Experimentally, K2Te3 (Pnma) has a volume of 37.70 Å³/atom (diffraction). PET-OMAD-S (machine-learned potential) predicts that K2Te3 in Pnma (remark: doubtful) has a cell volume per atom of 35.6 A^3/atom.